Computed values

compound, symmetry, case, method, remark, result, measured
Pd7CuP2, I4/mmm, -, r²SCAN, doubtful, electronic DOS in a window of about ±0.2 eV centered on the Fermi energy 0.482 states/eV per atom, -
BaAu2InSn, P4/nmm, -, r²SCAN, -, E_f -0.63 eV atom⁻¹, -
BaSrAg2Sb2Se6, Pm, -, DFT-LDA, -, electron effective mass m* 0.22 mₑ, -
NbZn2Ga, P4/mmm, "neutral zinc-on-niobium antisite defect (Zn_Nb), 32-atom supercell, referenced to the pure elements", PET-MAD-S 1.6 (machine-learned potential), -, formation enthalpy 2.04 eV, -
LiCeCu2P2(11-20) surface, P-3m1, 5.9-Å-thick slab, optPBE-vdW, doubtful: it includes the strain energy of another functional's geometry, surface energy 1.22 J m⁻², -
Li3TaO4, C2/m, "(010) surface, 4.6 Å film", HISS+SOC, -, VBM depth below vacuum 7.41 eV, -
RaThN2, P63/mmc, "neutral Ar interstitial, 32-atom cell, from the pure elements", HSE, doubtful: it includes the strain energy of another functional's geometry, formation enthalpy 5.97 eV, -
Cr3C2, R-3c, "iron incorporated on the chromium sublattice (Fe_Cr), 1 in every 24 substituted", r²SCAN, doubtful, electronic DOS in a window of about ±0.4 eV centered on the Fermi energy 0.657 states/eV per atom; spin polarization near the Fermi level -4.07 %; total magnetic moment per cell 3.42 Bohr magnetons; maximum atom-resolved spin moment 2.397 Bohr magnetons, -
delafossite YbAgO2, -, -, WC, -, electronic DOS in a window of about ±0.4 eV centered on the Fermi energy 2.822 states/eV per atom, -
MnAl5, P21/m, -, HSE, -, electronic DOS in a window of about ±0.4 eV centered on the Fermi energy 0.339 states/eV per atom, -
In6GaTe4Se3, Cm, "neutral selenium-on-tellurium antisite defect (Se_Te) (site 2 of 4), 42-atom host supercell", MS-PBEl, -, electronic DOS in a window of about ±0.4 eV centered on the Fermi energy 0.380 states/eV per atom, -
gamma-Nb4N3, -, -, GGA-PBEsol, -, electronic DOS in a window of about ±0.4 eV centered on the Fermi energy 0.400 states/eV per atom, -
Sc2NO, C2/c, -, WC, doubtful: it includes the strain energy of another functional's geometry, E_f -2.88 eV atom⁻¹, -
Te2O3F2, P-1, "freestanding sheet, thickness of 2 layers", HISS+SOC, -, computed direct band gap 5.516 eV, -
Ca3RhSn3, C2/m, -, GGA-PBEsol, -, bulk elastic modulus 53 GPa, -
GeSiO4, P21/c, -, r²SCAN, -, smallest interatomic separation 1.755 Å, -
AgZn3GaS5, P1, -, DD-PBE0, -, computed maximum bandgap in the neighbourhood of the Fermi energy 2.968 eV; computed HOMO-LUMO gap 2.968 eV, -
MgAg2Zn, Fm-3m, "lithium incorporated on the magnesium sublattice (Li_Mg), 1 in every 8 substituted", r²SCAN+SOC, -, electronic DOS in a window of about ±0.4 eV centered on the Fermi energy 0.267 states/eV per atom, -
Hf3TiS2Se6, C2, "freestanding sheet, thickness of 2 layers", HSE06+D3, -, energy of cleavage 0.27 J m⁻², -
TaMoN, P4/nmm, -, WC, -, electronic DOS in a window of about ±0.4 eV centered on the Fermi energy 0.280 states/eV per atom, -
CrNi2Rh, P4/mmm, -, OFR2, -, magnetization M 0.37 μB/atom, -
ZrIrP, Pnma, -, r²SCAN, -, a-axis length 6.529 Å; b-axis lattice constant 3.829 Å; unit-cell edge length c 7.379 Å; D_calc 11.32 g/cm3; average nearest-neighbor distance ⟨dNN⟩ 2.524 Å; smallest interatomic separation 2.436 Å, -
Rb2MnF5, P4/mmm, -, HSE, not the ground state, magnetization M 0.50 μB/atom, -
Ti2WCo3Ge3(010) surface, Amm2, 5.2-Å-thick slab, MACE-MPA-0 (machine-learned potential), -, surface energy 2.21 J m⁻², -
CdTe, P42/mnm, -, WC, -, volume per atom 36.5 Å3/atom, CdTe (F-43m): volume 34.01 Å³/atom (diffraction)
Sc3Pd7, C2/m, -, HSE, -, electronic DOS in a window of about ±0.2 eV centered on the Fermi energy 0.257 states/eV per atom, -
Ag2ZnGeSe4, I-4, "boron incorporated on the germanium sublattice (B_Ge), 1 in every 5 substituted", GGA-PBEsol, -, substitutional energy 1.01 eV, -
diamond (C), -, "substitutional gallium dopant (Ga_C), 1 in every 54 substituted", HSE03, -, computed maximum bandgap in the neighbourhood of the Fermi energy 3.831 eV; computed HOMO-LUMO gap 0.000 eV, "undoped C (diamond, Fd-3m): band gap 5.4 eV (300 K)"
PbZnTe2, P3m1, -, GW (G0W0@r²SCAN), -, computed energy band gap 0.92 eV, -
MnCo8(001) surface, I4/mmm, 3.5-Å-thick slab, MEAM (force field), -, surface energy 1.86 J m⁻², -
LaCo2, P6/mmm, "lutetium incorporated on the lanthanum sublattice (Lu_La), 1 in every 8 substituted", HISS, -, electronic DOS in a window of about ±0.4 eV centered on the Fermi energy 0.455 states/eV per atom; spin polarization near the Fermi level -30.17 %; total magnetic moment per cell 19.87 Bohr magnetons; maximum atom-resolved spin moment 1.846 Bohr magnetons, -
Ba3AsPO2Se6, P3m1, -, MS1, -, volume per atom 29.5 Å3/atom, -